First-principles data

Zn3Al2As4 (Amm2) by HSE06 => calculated energy gap 0.00 eV
ZnSiAs2 (Pmc21) by G0W0 with spin-orbit coupling => calculated energy gap 1.07 eV [measured: ZnSiAs2 (I-42d): band gap 1.75 eV]
spinel Ga2ZnO4, temperature: 300 by HSE06 => lattice thermal conductivity along the most conductive direction at room temperature from the Boltzmann transport equation with HSE06 23.40 W/(m K), average lattice thermal conductivity without isotope scattering at room temperature from the Boltzmann transport equation using HSE06 23.84 W/(m K), proportion of heat-carrying phonon scattering due to 4-phonon interactions at room temperature (Peierls-Boltzmann equation, HSE06 hybrid functional) 3.7 %, mean free path above which phonons carry half of the heat at room temperature (Boltzmann transport, HSE06) 182.5 nm, 300 K lattice thermal conductivity (LTC) along a from the Peierls–Boltzmann equation using HSE06 23.40 W/(m K), bb component of the lattice thermal conductivity tensor at room temperature (BTE with HSE06 force constants) 23.40 W/(m K) [measured: thermal conductivity 22.9 W/(m K) (single crystal, 295 K, 2-omega method)]
Pb2Ca3Si3O11 (P3) by r2SCAN => calculated direct band gap 3.25 eV